First-principles data

| Crystal | Symmetry | System | Functional | Remark | Highest phonon wavenumber at q = 0 (without LO–TO splitting) [cm-1] | expt. |
|---|---|---|---|---|---|---|
| RuCoNi2Si8 | P2/m | - | LDA | without LO-TO splitting | 421 | - |
| InBSb2 | R3m | - | PBE | without LO-TO splitting | 496 | - |
| Sc3GaN4 | Pm | - | PBE | without LO-TO splitting | 642 | - |
| α-Si3N4 | - | -1.5% biaxial strain in the (10-10) plane | PBEsol | without LO-TO splitting | 1041 | unstrained Si3N4 (P31c): highest zone-centre phonon 1034 cm⁻¹ (powder, Raman spectroscopy at room temperature) |
| NaCl-type CaSe | - | - | LDA | without LO-TO splitting | 192 | highest zone-centre phonon 168 cm⁻¹ (single crystal, infrared reflection) |
| WMo3S8 | Pmm2 | +3.6% shear strain between [100] and [010] | PBE+D3(BJ) | without LO-TO splitting | 467 | - |
| LaYO3 | P3m1 | +3% uniaxial strain along [11-20] | PBEsol | without LO-TO splitting | 494 | - |
| AgCuNiBi | F-43m | - | PET-OMat-S (machine-learned potential) | without LO-TO splitting | 133 | - |
| CuSnP2 | I-42d | - | PBEsol | without LO-TO splitting | 336 | - |
| cristobalite-type BPO4 | - | - | PBE+D3(BJ)-ATM | without LO-TO splitting | 1083 | - |
| ZrAlN2 | P-3m1 | - | SevenNet-l3i5 (machine-learned potential) | without LO-TO splitting | 685 | - |
| Ga4Se3S | P3m1 | - | LDA | without LO-TO splitting | 340 | Ga4Se3S (alloy, P-6m2): highest zone-centre phonon 324.9 cm⁻¹ (300 K, Raman scattering) |
| LaGaTe3 | P3m1 | - | PBE+D3(BJ) | without LO-TO splitting | 219 | - |
| MgCd2ZnS4 | P3m1 | -1.2% uniaxial strain along [11-20] | PBEsol | without LO-TO splitting | 375 | - |
| Li2O | Pn-3m | - | PBE | without LO-TO splitting | 735 | Li2O (antifluorite, Fm-3m): highest zone-centre phonon 520 cm⁻¹ (powder, Raman spectroscopy) |
| MoRu | P-6m2 | - | r2SCAN | without LO-TO splitting | 138 | - |